Simulation summary

trigonal ZrHf2SSe5 (space group No. 156), (0001) biaxial strain, ε_∥ = +1.6%, ε_⊥ = 0 by PBE+D3(BJ) -> mean NN distance 2.659 Å, shortest S nearest-neighbour distance 2.569 Å, largest S–ligand distance in the first coordination shell 2.569 Å
SnPtSe4, sheet, +2% biaxial strain in its plane by revPBE -> electron affinity 4.49 eV
tetragonal ZnCu2Ni (space group No. 123) by PET-OMAD-S (machine-learned potential) -> V/N 11.4 Å³ per atom [experiment: volume 12.01 Å³/atom (diffraction)]
hexagonal CuNa2LiSe2 (space group No. 187), biaxially strained by -1% in the (0001) plane by SevenNet-l3i5 (machine-learned potential) -> V/N 20.1 Å³ per atom
AuScTe2 (space group R3m) by DFT (PBE) -> lowest q = 0 optical phonon frequency ν_opt (minus sign if imaginary) 17.86 cm⁻¹
monoclinic PdZrSe4 (space group No. 10) by rev-vdW-DF2 -> V/N 22.6 Å³ per atom
rhombohedral Cr2GaCuSe6 (space group No. 146) by DFT (PBEsol) -> formation enthalpy -0.36 eV/atom
tetragonal OsNiSr2O6 (space group No. 87) by PBE+U -> maximum site-projected spin moment 1.820 μB
Cd7HgS8 (space group Cm) by SevenNet-0 (machine-learned potential) -> lowest q = 0 optical phonon frequency ν_opt (minus sign if imaginary) 30.87 cm⁻¹
PdNi6In5 (space group Imm2), +1% biaxial strain in the (001) plane by SevenNet-l3i5 (machine-learned potential) -> V/N 17.2 Å³ per atom
orthorhombic Cr2TiGe6 (space group No. 21), biaxially strained by -1.5% in the (001) plane by BLYP -> magnetic moment per atom 0.25 μB/atom
orthorhombic ordered Sn0.5Ge0.5N (space group No. 46), biaxially strained by +1.5% in the (010) plane by DFT (PBE) -> lattice parameter along the a axis 5.794 Å, b 7.744 Å, unit-cell edge length c 5.231 Å, D_calc 6.208 g/cc, mean NN distance 1.986 Å, shortest N nearest-neighbour distance 1.855 Å
WMo3N4 (space group P63mc), at 5 GPa by PET-OMAD-S (machine-learned potential) -> V/N 9.7 Å³ per atom
tetragonal ZnCuSc2Si4 (space group No. 115) by PET-OMAD-S (machine-learned potential) -> polycrystalline shear modulus in the Voigt-Reuss-Hill approximation 66.47 GPa, VRH-averaged elastic modulus E 162.0 GPa, C11 180.8 GPa, C12 79.19 GPa, C13 60.27 GPa, C33 124.6 GPa
monoclinic GaCuSiO4 (space group No. 9), biaxially strained by +1.5% in the (001) plane by optB88-vdW -> electron effective mass m* 1.43 m_e
tetragonal LiKTe (space group No. 129), biaxially strained by -1% in the (001) plane by DFT (PBE) -> strain energy E_s 0.878 meV per atom, direction-averaged in-plane stress σ_ip (positive for tension) -0.370 GPa